Formula & Symmetry & Method & Remark & Result & experimental value \\
\hline
CoMgN & No. 131 & r2SCAN meta-GGA & - & max. atomic moment 1.37 μB; magnetization 0.00 T; magnitude of the spin polarisation P at the Fermi energy 0.00 %; lowest energy among non-FM spin configurations, referenced to FM -78 meV per magnetic atom & - \\
NbS2 & Ama2 & r²SCAN+rVV10 & the magnetic order is undecided & max. atomic moment 0.47 μB; magnetization 0.00 T; lowest energy among non-FM spin configurations, referenced to FM -2 meV per magnetic atom & - \\
V7O8 & I-42m & r2SCAN meta-GGA & - & max. atomic moment 1.93 μB; magnetization 0.00 T; magnitude of the spin polarisation P at the Fermi energy 0.00 %; lowest energy among non-FM spin configurations, referenced to FM -323 meV per magnetic atom & - \\
Fe3Mn3Zr4Si2 & No. 187 & r2SCAN meta-GGA & - & max. atomic moment 2.85 μB; magnetization 0.35 T; magnitude of the spin polarisation P at the Fermi energy 0.00 %; lowest energy among non-FM spin configurations, referenced to FM -45 meV per magnetic atom & - \\
Mn2Rh3AgIn2 & Pmmn & r2SCAN meta-GGA & - & max. atomic moment 4.09 μB; magnetization 0.83 T; magnitude of the spin polarisation P at the Fermi energy 5 %; lowest energy among non-FM spin configurations, referenced to FM 19 meV per magnetic atom & - \\
IrSrF6 & No. 148 & r²SCAN+rVV10 & the magnetic order is undecided & max. atomic moment 0.52 μB; magnetization 0.10 T; lowest energy among non-FM spin configurations, referenced to FM 0.0 meV per magnetic atom & - \\
Ga2NiS4 & No. 164 & r²SCAN+rVV10 & - & max. atomic moment 1.41 μB; magnetization 0.00 T; lowest energy among non-FM spin configurations, referenced to FM -10 meV per magnetic atom & - \\
ScBi16GdAs6Te18 & No. 1 & r²SCAN+rVV10 & the magnetic order is undecided & max. atomic moment 7.03 μB; magnetization 0.06 T; lowest energy among non-FM spin configurations, referenced to FM -1 meV per magnetic atom & - \\
Mn5O8 & No. 12 & r²SCAN+U & - & max. atomic moment 4.10 μB; magnetization 0.00 T; lowest energy among non-FM spin configurations, referenced to FM -1 meV per magnetic atom & ordered moment 2.4 μB (for Mn, 9 K, neutron powder diffraction) \\
fayalite (Fe2SiO4) & - & HSE06 hybrid DFT & - & max. atomic moment 3.49 μB; magnetization 0.00 T; lowest energy among non-FM spin configurations, referenced to FM -16 meV per magnetic atom & ordered moment 4 μB (for Fe, 4.2 K, Fe II site) \\
VTa2O6 & No. 141 & HSE06 hybrid DFT & the magnetic order is undecided & max. atomic moment 2.03 μB; magnetization 0.29 T; lowest energy among non-FM spin configurations, referenced to FM 1 meV per magnetic atom & - \\
In15GdTe8Se16 & No. 8 & r²SCAN+rVV10 & the magnetic order is undecided & max. atomic moment 7.00 μB; magnetization 0.06 T; lowest energy among non-FM spin configurations, referenced to FM 0.0 meV per magnetic atom & - \\
Fe2Ca2O5 & No. 46 & r2SCAN meta-GGA & - & max. atomic moment 3.73 μB; magnetization 0.00 T; lowest energy among non-FM spin configurations, referenced to FM -302 meV per magnetic atom & Fe2Ca2O5 (Pnma): ordered moment 4.5 μB (for Fe, 4.2 K) \\
NaTi7V7O24(SO4) & P1 & r²SCAN+U & the magnetic order is undecided & max. atomic moment 1.54 μB; magnetization 0.23 T; lowest energy among non-FM spin configurations, referenced to FM -4 meV per magnetic atom & - \\
W6Ti4O25 & No. 36 & r²SCAN+U & - & max. atomic moment 0.68 μB; magnetization 0.00 T; lowest energy among non-FM spin configurations, referenced to FM -9 meV per magnetic atom & - \\
SnPd2Yb & No. 225 & r2SCAN meta-GGA & the magnetic order is undecided & max. atomic moment 0.41 μB; magnetization 0.06 T; magnitude of the spin polarisation P at the Fermi energy 72 %; lowest energy among non-FM spin configurations, referenced to FM 2 meV per magnetic atom & ordered moment 1.6 μB (for Yb, rare-earth Mössbauer spectroscopy) \\